DFT results

DFT-PBEsol gives YVO4 in I41/amd (remark: without LO-TO splitting) a highest Γ-point phonon frequency of 899 cm^-1. In the lab, it shows a highest zone-centre phonon of 891 cm⁻¹ (powder, FT-Raman). DFT (r2SCAN) predicts that TiRu3Al2 in P-3m1 has a ρ0λ along c of 11.98 10⁻¹⁶ Ω m². PET-OMAD-S (machine-learned potential) predicts that Na2O in Fm-3m has a cell volume per atom of 14 Å³ per atom. When it is measured, the volume is 14.25 Å³/atom (diffraction). DFT (r2SCAN) predicts that ZrWC in P3m1 has a formation energy of -0.4 eV per atom. DFT (r2SCAN) gives WMoCSi in P3m1 (remark: without LO-TO splitting) a highest Γ-point phonon frequency of 606 cm^-1. DFT-PBE predicts that beta-MoB2 in R-3m (+1.5% biaxial strain in the (0001) plane, other dimensions held) has an average DOS within approximately ±0.2 eV of the Fermi level of 0.316 states/eV per atom. GW (G₀W₀@PBE) gives wurtzite BeO (P = 6 GPa) a theoretical bandgap energy of 10.7 eV. In the lab, BeO (wurtzite, P63mc) at ambient pressure shows a band gap of 10.6 eV. DFT-PBEsol gives CsCl-type SrCd a formation energy of -0.3 eV per atom. DFT-PBEsol gives fcc Li an average DOS within approximately ±0.4 eV of the Fermi level of 0.476 states/eV per atom, a Voigt–Reuss–Hill shear modulus of 5.72 GPa, a polycrystalline Young's modulus (Hill) of 15.09 GPa, a total energy with respect to the body-centered cubic phase of -5.76 meV per atom and a Poisson's ratio (Hill) of 0.320. In the lab, Li (Im-3m) shows a Young's modulus of 11.47 GPa. In the lab, Li (bcc, Im-3m) shows a Poisson's ratio of 0.36 (polycrystal, derived from measured elastic moduli). In the lab, Li (phase not stated) shows a shear modulus of 4.2 GPa (83 K, low reliability). DFT-PBEsol predicts that InAlN2 in R-3m has a Voigt–Reuss–Hill shear modulus of 134.7 GPa, a polycrystalline Young's modulus (Hill) of 334.1 GPa, a single-crystal elastic constant C11 of 410.9 GPa, a single-crystal elastic constant C12 of 133.5 GPa and a single-crystal elastic constant C13 of 93.57 GPa. DFT (LDA) predicts that half-Heusler MgNiBi in F-43m has an average DOS within approximately ±0.2 eV of the Fermi level of 0.458 states/eV per atom and a Fermi-surface average of vF of 7.120 10⁵ m/s. DFT (LDA) gives NiAs-type IrSn in P63/mmc (+1.6% biaxial strain in the (0001) plane, other dimensions held) an average DOS within approximately ±0.2 eV of the Fermi level of 0.435 states/eV per atom and a Fermi-surface average of vF of 7.224 10⁵ m/s.